Computed values

Within GGA-PBEsol, the (001) surface of chlorargyrite (AgCl) (11.2 Å film) is found to have an ionization energy of 5.64 eV. In the lab, AgCl (Fm-3m) shows an ionisation energy of 7.55 eV (UPS). a (11-20)-oriented ilmenite-type NaBiO3 surface (11.2 Å film) was studied in r2SCAN+rVV10, where its ionization energy equals 7.27 eV. Within rev-vdW-DF2, a 2D sheet of AgPb4O4Cl (P4/n) (1 layer) is found to have an ionization energy of 5.61 eV. a (100)-oriented emplectite CuBiS2 surface (6.2 Å film) was studied in GGA-PBEsol, where its ionization energy equals 4.23 eV. A 2D sheet of Janus SnSSe (P3m1) (2 layers) was studied in r2SCAN+rVV10 (remark: doubtful), where its ionization energy equals 6.70 eV. Within HSE06 hybrid DFT, the (001) surface of rock-salt SnSe (Fm-3m) (9.0 Å film) is found to have an ionization energy of 4.30 eV. In experiments on SnSe (orthorhombic (GeS-type, Pnma)), the ionisation energy is 4.92 eV ((100) face, XPS secondary cut-off). Within PBE+D4, a sheet of AlBr3 (C2/m) (2 layers) is found to have an ionization energy of 6.95 eV. The (100) surface of In5As3Sb2 (I-4m2) (4.4 Å film) was studied in GGA-PBEsol, where its ionization energy equals 4.75 eV. Within GGA-PBEsol, a 2D sheet of PtS2 (P-3m1) (1 layer) is found to have an ionization energy of 6.18 eV. a (110)-oriented cubic CdTe surface (4.7 Å film) was studied in revPBE, where its ionization energy equals 5.33 eV. As measured, the (110) surface of CdTe (F-43m) has an ionisation energy of 5.8 eV ((110) face). Within LAK, a (001)-oriented KSbO2 surface (C2/c) (9.2 Å film) is found to have an ionization energy of 4.61 eV. A 2D sheet of WSSe (R3m) (2 layers) was studied in DFT-LDA (remark: doubtful), where its ionization energy equals 5.53 eV. Within DFT-LDA, the (10-10) surface of wurtzite ZnSe (P63mc) (3.4 Å film) is found to have an ionization energy of 5.77 eV. In experiments on ZnSe (phase not stated), the ionisation energy is 6.82 eV (photothreshold). a (100)-oriented AgCuS surface (Cmcm) (3.9 Å film) was studied in GGA-PBE, where its ionization energy equals 5.32 eV. Within r2SCAN meta-GGA, a (11-20)-oriented CsSbF6 surface (R-3) (7.6 Å film) is found to have an ionization energy of 10.02 eV. a (110)-oriented InAl2N3 surface (Cmc21) (9.8 Å film) was studied in PW91, where its ionization energy equals 5.30 eV.